ReMnSr<sub>2</sub>O<sub>6</sub> double perovskite | r²SCAN | max. atomic moment: 3.87 Bohr magnetons | volume magnetization μ<sub>0M</sub>: 0.34 T | unsigned degree of spin polarisation at E<sub>F</sub>: 7 % [measured: saturation moment per atom 0.28 μB (double perovskite, 4.2 K, at 5 T)]
LiCu2O2 [Pnma] | HSE06 | calculated band gap E<sub>g</sub>: 2.32 eV
Ga3IrSe3 [Pmn21] | r2SCAN+rVV10 | mass density: 7.41 g/cm^3 | energy above the lowest-energy combination of other phases: 50 meV per atom | cohesive energy: 4.11 eV atom⁻¹
GaCoMn<sub>2</sub> [R-3m, rhombohedral] | r²SCAN | formation energy: -0.13 eV atom⁻¹
CoNi5Pt2 [P4/mmm] | r²SCAN | formation energy: -0.09 eV atom⁻¹
FeF<sub>3</sub> [Im-3, cubic] | r²SCAN | max. atomic moment: 3.98 Bohr magnetons | volume magnetization μ<sub>0M</sub>: 0.00 T | ferromagnetic stabilization energy relative to the lowest competing magnetic order: -202 meV per magnetic atom [measured: FeF3 (Fd-3m): ordered moment 3.32 μB (for Fe, by neutron scattering); FeF3 (R-3c): saturation magnetisation 0.004 T (300 K)]
MoO<sub>5</sub>P [P4/n, tetragonal] | r²SCAN | calculated minimum direct band gap: 1.49 eV
Fe<sub>3</sub>ZnLi<sub>4</sub>O<sub>8</sub> [R-3m, rhombohedral] | r²SCAN | mass density: 4.50 g/cm^3 | cohesive energy: 4.59 eV atom⁻¹ | total density of states (TDOS) at E<sub>F</sub>: 0.31 per eV per atom